Simulation summary

According to GGA-PBE, h-BN-type magnesium monoxide (under uniaxial strain of +2.25% in the [0001] direction, other dimensions fixed) has an elastic strain energy of 3.670 meV/atom and an applied uniaxial stress (σ > 0 for tension) of 4.715 GPa.
At the PBE+rVV10L level, Co3NiSi4 (space group P2_1, monoclinic) ((100) plane strained biaxially by +3%) shows a computed band gap E_g of 0.00 eV.
According to r2SCAN+D3(BJ), W4Se7Te (space group Pm) (-1.6% biaxial strain in the (001) plane) has a cell volume per atom of 20.7 Å³ per atom.
According to RPBE, bcc metallic lithium has a density of electronic states g(E) within roughly 0.2 eV on either side of the Fermi level of 0.480 states/eV per atom, an average electron speed at the Fermi level of 8.473 10⁵ m/s, a G_H of 4.30 GPa, a Hill-averaged Young's modulus of 11.65 GPa, a C11 of 14.41 GPa and a C12 of 12.79 GPa. When it is measured, the shear modulus is 2.83 GPa (acoustic pulse-echo), the Young's modulus is 11.7 GPa (bcc), the C11 is 13.5 GPa (bcc, 298 K) and the C12 is 11.3 GPa (single crystal).